Simulation summary

KNbO2 [No. 160] by r2SCAN -> lowest optical phonon at the zone centre (negative if imaginary) 127.3 cm⁻¹, mean lattice thermal conductivity at 300 K 27.52 W/(m K), lattice thermal conductivity across the c axis at 300 K 36.30 W/(m K), lattice thermal conductivity along the c axis at 300 K 9.955 W/(m K), mean lattice thermal conductivity at 300 K with a single isotope of each element 28.06 W/(m K)
NaCl-type cadmium selenide by PBEsol -> density of states within about 0.4 eV of the Fermi level 0.307 states/eV per atom
Ti4S5Te3 [P3m1], +1.2% uniaxial strain along [11-20] by MS1 -> density of states within about 0.4 eV of the Fermi level 0.438 states/eV per atom
NPdSr2Zn [No. 123] by MS-B86bl -> density of states within about 0.2 eV of the Fermi level 0.367 states/eV per atom
rock-salt lead telluride by PET-OMAD-S (machine-learned potential) -> volume 33.4 Å³/atom [observed: volume = 29.18 Å³/atom (diffraction)]
SrC2 [C2/m], on the lattice of CaC2 by HSE06+BSE -> binding energy of the lowest direct exciton 0.648 eV, refractive index at 589 nm with excitons 2.095
As3PSe6 [No. 6] by HSE12s -> theoretical smallest direct gap 0.547 eV
AlNiRuTi [No. 216] by PET-OMat-S (machine-learned potential) -> shear modulus (Hill average) 52.77 GPa, Young's modulus (Hill average) 144.6 GPa, elastic constant C11 210.9 GPa, elastic constant C12 172.4 GPa, elastic constant C44 100.7 GPa, Poisson's ratio (Hill average) 0.370
Cl4K2NaRb [No. 10] by r2SCAN -> hole mass (harmonic mean over directions) 1.662 m_e
beryllium selenide [No. 129], -0.5% uniaxial strain along [100] by PET-OMAD-S+D3(BJ) (machine-learned potential) (remark: without LO-TO splitting) -> highest zone-center phonon 623 cm-1 [observed: BeSe (F-43m): highest zone-centre phonon = 501 cm⁻¹ (film, Raman scattering)]
AuRuSn4 [No. 123] by GAM -> volume 24.4 Å³/atom
Al3TaTi2 [No. 65] by r2SCAN -> formation energy -0.41 eV/atom
Cd2Zn3Se3Te2 [R3m] by LDA (remark: doubtful: it includes the strain energy of another functional's geometry) -> formation energy -0.46 eV/atom
HgS3Zn2 [No. 160] by LDA -> hole mass (harmonic mean over directions) 0.330 m_e, shear modulus (Hill average) 24.87 GPa, Young's modulus (Hill average) 67.07 GPa, elastic constant C11 104.8 GPa, elastic constant C12 55.54 GPa
H3Na2Rb [No. 71] by r2SCAN+D3(BJ) -> volume 17.8 Å³/atom
Sn3GeS2Se6 [P3m1], +2.4% uniaxial strain along [1-100], other dimensions held by r2SCAN+D3(BJ) -> theoretical band gap 0.27 eV
B2GaInSb4 [No. 38] by HISS -> volume 24.0 Å³/atom
As3Ba4PZn2 [No. 8] by PET-MAD-S 1.6+D3(BJ) (machine-learned potential) -> transverse speed of sound in a polycrystal 1.952 km/s, elastic Debye temperature 210.7 K
AgGaSn [Fmmm] by r2SCAN -> density of states within about 0.2 eV of the Fermi level 0.380 states/eV per atom, Drude plasma energy (mean over directions) 7.187 eV, resistivity times mean free path, ρλ (mean over directions) 10.55 10⁻¹⁶ Ω m²
TaIrSi [F-43m] by WC -> theoretical smallest direct gap 1.369 eV
Cs2N2S [No. 166] by r2SCAN -> electron effective mass 1.12 m_e
In2SbP [Cm] by AM05 (remark: doubtful: it includes the strain energy of another functional's geometry) -> formation energy -0.10 eV/atom
Ba2MgRh [No. 160] by MACE-MPA-0 (machine-learned potential) -> lowest optical phonon at the zone centre (negative if imaginary) 50.54 cm⁻¹
TaW3 [No. 71] by SevenNet-0 (machine-learned potential) -> lowest optical phonon at the zone centre (negative if imaginary) 76.22 cm⁻¹